Simulation summary

Ca₂LaN₄Ta in I4̄m2, no. 119 by PET-OMat-S (machine-learned potential) -> heat of formation -1.2 eV/atom
O₆Pb₂RuZr in P4/mmm, no. 123 by DFT (LDA) (remark: doubtful: it includes the strain energy of another functional's geometry) -> heat of formation -2.0 eV/atom
Pt2Zn3 in P63/mmc by DFT-PBEsol -> heat of formation -0.2 eV/atom
ordered ZnS₀.₅Se₀.₅ in P3m1, no. 156 by PET-OMAD-S (machine-learned potential) -> heat of formation -0.7 eV/atom
ordered Ta₀.₂₅Nb₀.₇₅Te₂ in P3m1, no. 156 by PET-OMat-S (machine-learned potential) (remark: doubtful: it includes the strain energy of another functional's geometry) -> heat of formation -0.4 eV/atom
P-AuBr by optB88-vdW (remark: doubtful: it includes the strain energy of another functional's geometry) -> heat of formation -0.3 eV/atom; vs expt.: formation enthalpy -14 kJ/mol (powder, 298.15 K, evaluated thermochemical table)
AlB₇N₈ in Pmm2, no. 25 by PET-MAD-S 1.6+D3(BJ) (machine-learned potential) -> heat of formation -1.2 eV/atom
GeN₄Si₂Zn in I4̄, no. 82 by PET-OMat-S (machine-learned potential) -> heat of formation -0.5 eV/atom
Co₄Fe₃Ni₂Si₃ in P3̄m1, no. 164 by DFT-PBEsol (remark: doubtful: it includes the strain energy of another functional's geometry) -> heat of formation -0.4 eV/atom
Co₈HoNiSi₂ in I4₁/amd, no. 141 by DFT-PBE -> heat of formation -0.3 eV/atom
MgO₂Sn in P4/nmm, no. 129 by r2SCAN+D3(BJ) (remark: doubtful: it includes the strain energy of another functional's geometry) -> heat of formation -2.0 eV/atom
WC-type NV by DFT-PBE (remark: doubtful: it includes the strain energy of another functional's geometry) -> heat of formation -1.1 eV/atom; vs expt.: NV (face centred cubic, Fm-3m): formation enthalpy -218 kJ/mol